Simulation summary

formula  space group  method  remark  result  experimental value
Cd4Te2SeS  R3m  hybrid DFT (HSE06)  -  computed minimum direct energy gap 0.90 eV; computed electronic band gap Eg with SOC included 0.60 eV  -
trigonal CaBe2As2  P-3m1  DFT (r2SCAN)  -  computed minimum direct energy gap 1.74 eV  -
Mg3Mn2Te5  Imm2  DFT (r2SCAN)  -  computed minimum direct energy gap 2.36 eV  -
tetragonal LiCuMg2Te2I2  P-421m  hybrid DFT (HSE06)  -  computed minimum direct energy gap 3.02 eV; computed electronic band gap Eg with SOC included 2.82 eV; D_calc 4.02 g cm⁻³; decomposition energy ΔEd (compound minus competing phases) 50 meV/atom  -
zinc-blende BN  -  hybrid DFT (HSE06)  -  computed minimum direct energy gap 10.62 eV  BN (hexagonal (layered), P63/mmc): smallest direct gap = 6.42 eV (film, 300 K, photocurrent excitation spectroscopy)
Mg3ZnS4  I-42m  HSEsol  -  computed minimum direct energy gap 4.12 eV; D_calc 2.56 g cm⁻³; decomposition energy ΔEd (compound minus competing phases) 56 meV/atom  -
rhombohedral perovskite KNbO3  -  hybrid DFT (HSE06)  -  computed minimum direct energy gap 4.63 eV; computed electronic band gap Eg with SOC included 3.65 eV  -
orthorhombic CdInBr3  Pnma  hybrid DFT (HSE06)  -  computed minimum direct energy gap 1.92 eV; computed electronic band gap Eg with SOC included 1.82 eV  -
K2AlICl4  Pbcm  hybrid DFT (HSE06)  -  computed minimum direct energy gap 4.25 eV  -
monoclinic Tl2Ge7S8  P21/c  hybrid DFT (HSE06)  -  computed minimum direct energy gap 1.16 eV  -
rhombohedral Li2TiCl6  R-3  hybrid DFT (HSE06)  -  computed minimum direct energy gap 3.43 eV  -
orthorhombic Tm3B5O12  Pmna  hybrid DFT (HSE06)  4f levels left out  computed minimum direct energy gap 7.25 eV  -
rhombohedral TlSmSe2  R-3m  hybrid DFT (HSE06)  4f levels left out  computed minimum direct energy gap 2.51 eV; computed electronic band gap Eg with SOC included 1.75 eV  -
monoclinic V3S4  C2/m  hybrid DFT (HSE06)  -  computed minimum direct energy gap 0.41 eV  -
orthorhombic Li2Si4O9  Ccc2  hybrid DFT (HSE06)  -  computed minimum direct energy gap 7.36 eV  -
CaI2  P-3m1  hybrid DFT (HSE06)  -  computed minimum direct energy gap 5.20 eV; computed electronic band gap Eg with SOC included 4.24 eV  band gap = 6.0 eV
orthorhombic NaSr4SnSe2S2  Pmmn  hybrid DFT (HSE06)  -  computed minimum direct energy gap 1.42 eV; computed electronic band gap Eg with SOC included 1.03 eV  -
In7AsP6  R3  r2SCAN+rVV10  -  computed minimum direct energy gap 0.91 eV  -
monoclinic ScRe3N6  Cm  DFT (r2SCAN)  -  computed minimum direct energy gap 0.39 eV  -
CaSiO3-walstromite  -  hybrid DFT (HSE06)  -  computed minimum direct energy gap 6.60 eV  -
orthorhombic CuAl2PN4  Pmc21  DFT (r2SCAN)  -  computed minimum direct energy gap 2.74 eV  -
β-MnSe  -  hybrid DFT (HSE06)  -  computed minimum direct energy gap 3.30 eV; D_calc 4.31 g cm⁻³; decomposition energy ΔEd (compound minus competing phases) -278 meV/atom  MnSe (F-43m): band gap = 3.4 eV (film); MnSe (Fm-3m): density = 5.55 g/cm³ (288 K)
rhombohedral Li3InO3  R-3  hybrid DFT (HSE06)  -  computed minimum direct energy gap 5.00 eV; computed electronic band gap Eg with SOC included 4.83 eV  -
hexagonal ZnMoN2  P63/mmc  hybrid DFT (HSE06)  -  computed minimum direct energy gap 2.37 eV; computed electronic band gap Eg with SOC included 0.98 eV  -